GW (G₀W₀@PBE) run on Ga3AlAs4 in P3m1, -0.75% uniaxial strain along [0001] finished: calculated smallest direct gap = 1.329 eV; vs experimental value: Ga0.75Al0.25As (alloy, F-43m): band gap = 1.81 eV (film, 300 K, direct, reflectivity)
hybrid DFT (HSE06) run on Cd5Se4Te in Imm2, orthorhombic finished: calculated smallest direct gap = 1.313 eV; vs experimental value: CdSe0.8Te0.2 (alloy, P63mc): band gap = 1.56 eV (film, optical absorption)
PBE0@PBE run on Zn8S2Se3Te3 in Pm, monoclinic, under biaxial strain of -4.5% in the (001) plane finished: calculated smallest direct gap = 1.735 eV
hybrid DFT (HSE06) run on InYO3 in R3c, rhombohedral finished: calculated smallest direct gap = 4.253 eV
DFT (r2SCAN) run on Si2N2O in Cmc2_1, orthorhombic, under biaxial strain of +3% in the (001) plane finished: calculated smallest direct gap = 5.186 eV
GLLB-SC run on ZnCdTe2 in Cm, monoclinic, under biaxial strain of +3% in the (001) plane finished: calculated smallest direct gap = 1.339 eV
DFT (r2SCAN) run on ferroelectric LiNbO3 in R3c finished: calculated smallest direct gap = 4.072 eV; vs experimental value: smallest direct gap = 3.9 eV (single crystal, 298 K, direct transition)
hybrid DFT (HSE06) run on HgCdBr4 in P-4m2, tetragonal, under biaxial strain of +2% in the (001) plane finished: calculated smallest direct gap = 2.583 eV
HSEsol run on brannerite-type V2CdO6 in C2/m, monoclinic, under biaxial strain of +3% in the (010) plane finished: calculated smallest direct gap = 3.752 eV
PBE0 run on Hf2ZrTiO8 in C222 finished: calculated smallest direct gap = 5.299 eV
HSE06@PBE run on Al4SbP3 in P-43m, cubic, -1% uniaxial strain parallel to [001] finished: calculated smallest direct gap = 1.170 eV
HSE06@PBE run on MoW3S4Se4 in Pmm2, orthorhombic, under biaxial strain of -1% in the (010) plane finished: calculated smallest direct gap = 1.446 eV
HSE06@PBE run on Li4GeCO6 in C2, monoclinic, at 8 gigapascals finished: calculated smallest direct gap = 6.738 eV
hybrid DFT (HSE06) run on SnSi5 in P3m1, trigonal, +1.2% shear deformation between [0001] and [11-20] finished: calculated smallest direct gap = 1.040 eV
DFT (PBEsol) run on delta-HAlO2 in Pmn2_1, orthorhombic finished: calculated smallest direct gap = 6.033 eV
HSE06@PBE run on HfSi3C4 in P3m1, trigonal, at 20 gigapascals finished: calculated smallest direct gap = 2.070 eV
DFT-LDA run on AlGa2InAs4 in Pm, monoclinic finished: calculated smallest direct gap = 0.477 eV
HSE06@PBE run on K2GeAs2 in Ibam, orthorhombic, under biaxial strain of +3% in the (001) plane finished: calculated smallest direct gap = 1.626 eV
PBEsol+D3 run on GaIn3Se4 in P3m1, trigonal, +2% biaxial strain parallel to (0001), zero out-of-plane strain (remark: doubtful: the gap is so narrow that the bands may be crossed or inverted) finished: calculated smallest direct gap = 0.094 eV
hybrid DFT (HSE06) run on brookite TiO2, -2% uniaxial strain parallel to [001] finished: calculated smallest direct gap = 3.766 eV; vs experimental value: unstrained TiO2 (brookite, Pbca): band gap = 3.2 eV
SCAN run on BiZrBaNaO6 in F-43m, cubic finished: calculated smallest direct gap = 1.551 eV
HSE06@PBE run on AlGaIn2S6 in P-6m2, hexagonal, at 1.5 gigapascals finished: calculated smallest direct gap = 1.327 eV
hybrid DFT (HSE06) run on ZnHgSe2 in P3m1, trigonal, under biaxial strain of -1.6% in the (10-10) plane finished: calculated smallest direct gap = 0.785 eV
hybrid DFT (HSE06) run on BN in F-43m, cubic finished: calculated smallest direct gap = 10.53 eV; vs experimental value: BN (hexagonal (h-BN), P63/mmc): smallest direct gap = 6.45 eV (film, doped, 300 K, photocurrent excitation spectroscopy)